formula & symmetry & system & theory & remark & result & experimental value \\
\hline
Na2SO3 & P-3 & - & r2SCAN+rVV10 & - & V/N 12.6 Å³/atom & volume 13.10 Å³/atom (diffraction) \\
BeZnTeSe & R3m, No. 160 & - & r2SCAN+rVV10 & - & B0 64 GPa & - \\
ZnK2SiS4 & Fddd, No. 70 & - & HSE & - & magnetic moment 0.00 μB per atom & - \\
RhCuO2 & P6_3/mmc, No. 194 & temperature: 300 & Boltzmann equation in r2SCAN+U & - & average lattice thermal conductivity at 300 K (r2SCAN+U) 78.4 W m-1 K-1; minimum over directions of the lattice thermal conductivity κl at 300 K from Boltzmann transport using r2SCAN with a Hubbard U correction 78.27 W m-1 K-1; lattice thermal conductivity anisotropy κ_max/κ_min at 300 K (r2SCAN+U, BTE) 1.00; r2SCAN+U BTE mode-averaged phonon linewidth normalized by frequency at 300 K 0.45 %; relative contribution of phonon coherences to the lattice thermal conductivity at 300 K (BTE, r2SCAN+U) 0.15 % & - \\
MoW3Hg2Se6S2 & P-3m1, No. 164 & temperature: 600, bands: hse06 & Boltzmann transport at a constant relaxation time (r2SCAN's bands fitted to HSE06's, with spin-orbit coupling) & - & S (undoped, T = 600 K) -115 μV K⁻¹ & - \\
Ga3OCl5 & P21/c & (10-1) surface & r2SCAN+rVV10 & perhaps lowered by a distortion & surface energy 0.15 J/m2 & - \\
Nb3Bi2Te5 (100) & I-43m, No. 217 & - & r2SCAN+rVV10 & - & surface energy 1.15 J/m2 & - \\
MgLiNa2B6C6 & P312, No. 149 & - & GGA-PBEsol & - & shear modulus G 79 GPa; Young's modulus 199 GPa & - \\